orthorhombic CSi7 in Amm2, [010] axis strained uniaxially by -0.5% by PBEsol -> longest C–neighbour distance in the first coordination sphere 2.115 Å, mean transverse normal strain 0.129 %
rhombohedral MgZnO2 (magnesium zinc oxide) in R-3m, [0001] axis strained uniaxially by -2.25% by PET-OMat-S+D3(BJ) (machine-learned potential) -> total energy per atom referenced to zero strain 4.071 meV atom⁻¹, uniaxial stress σ (positive in tension) -5.878 GPa
orthorhombic TaNb2CN2 in Imm2, ε_biax = -1.5% in the (001) plane by r2SCAN -> longest C–neighbour distance in the first coordination sphere 2.163 Å, εzz (z normal to the (001) plane) 1.421 %
hexagonal Ca2SbH in P-6m2, under an applied pressure of 6 GPa by optB88-vdW -> harmonic mean of the directional hole effective masses 0.975 m_0
BaMn2As2 in I4/mmm, spins ferromagnetic by PBE -> a-axis length 3.898 Å, unit cell dimension c 13.48 Å, mass density 6.435 g/cm^3, average nearest-neighbor distance ⟨dNN⟩ 2.607 Å; vs expt.: BaMn2As2 (ThCr2Si2-type tetragonal, I4/mmm): a = 4.163, c = 13.448 Å (powder X-ray diffraction)
HfZrSeS3O2, 2D sheet, in-plane εxx = εyy = +2% by PBE -> electron band mass 0.71 m_0
PbHfS3 in Pnma by PBEsol -> theoretical minimum direct band gap 1.132 eV
Al4NbRu5 in P4/m, +3% shear strain between [110] and [001] by PBEsol -> average nearest-neighbor distance ⟨dNN⟩ 2.566 Å, shortest bond length from Al to its first coordination sphere 2.554 Å, longest Al–neighbour distance in the first coordination sphere 2.651 Å
trigonal TaSn2Se6 (tantalum tin selenide) in P-3m1 by PBE+D3(BJ) -> density of electronic states g(E) within roughly 0.2 eV on either side of the Fermi level 0.267 states/eV per atom
orthorhombic Li5Cl4Br in Immm, under an applied pressure of 10 GPa by PBE0@PBE -> theoretical minimum direct band gap 8.286 eV
trigonal HfTiNbN3 (hafnium titanium niobium nitride) in P-3m1, [0001] axis strained uniaxially by +3% by LDA -> theoretical Eg 0.00 eV
L10 AuCu, ε_biax = +1% in the (001) plane by PBEsol -> a-axis length 2.828 Å, unit cell dimension c 3.618 Å, mass density 14.95 g/cm^3, average nearest-neighbor distance ⟨dNN⟩ 2.697 Å, shortest bond length from Au to its first coordination sphere 2.697 Å, longest Au–neighbour distance in the first coordination sphere 2.828 Å; vs expt.: unstrained AuCu (tetra-auricupride, P4/mmm): density 15.03 g/cm³; unstrained AuCu (P4/mmm): a = 2.8, c = 3.67 Å (diffraction)
tetragonal HfZrO4 (hafnium zirconium oxide) in P-4m2, +2.4% biaxial (100) strain at constant perpendicular cell length by HSE06@PBE -> theoretical Eg 6.22 eV
monoclinic YInSc5N7 (yttrium indium scandium nitride) in Cm, +2% biaxial (001) strain at constant perpendicular cell length by PBEsol -> average in-plane stress (tensile positive) 8.776 GPa
orthorhombic KLaZr2O6 (potassium lanthanum zirconium oxide) in Amm2 by PBE -> volume per atom 14.5 Å3/atom
tetragonal AgLiCuS2 (silver lithium copper sulfide) in I-4m2 by PBEsol -> volume per atom 15.6 Å3/atom
tetragonal SrCaZrTiO6 in P4_2/m by rigid-ion Morse (force field) -> volume per atom 12.7 Å3/atom
orthorhombic SnGe3O8 in Immm, [010] axis strained uniaxially by -2.4% by PET-OMAD-S (machine-learned potential) -> volume per atom 9.9 Å3/atom
trigonal Cd3S2Te in P3m1 by WC -> volume per atom 27.6 Å3/atom
cubic Cs2PbF6 (cesium lead fluoride) in Fm-3m, under an applied pressure of 0.5 GPa by PBE -> electron band mass 1.16 m_0
monoclinic Mg2SiGeO6 in Cm, +1.12% shear deformation between [010] and [100] by PBEsol -> electron band mass 0.37 m_0
δ-MoN in P63mc by SevenNet-l3i5 (machine-learned potential) -> volume per atom 10.3 Å3/atom; vs expt.: volume 10.01 Å³/atom (diffraction)
orthorhombic BaZrO3 (barium zirconium oxide) in Cmmm, fixed PbZrO3 cell by PBE -> theoretical minimum direct band gap 3.294 eV; vs expt.: unstrained BaZrO3 (cubic perovskite, Pm-3m): smallest direct gap 4.86 eV (UV-visible transmittance)
orthorhombic Na2CrO4 in Cmcm by LDA (remark: doubtful) -> lowest ω_opt(Γ) (< 0 if imaginary) -35.73 cm-1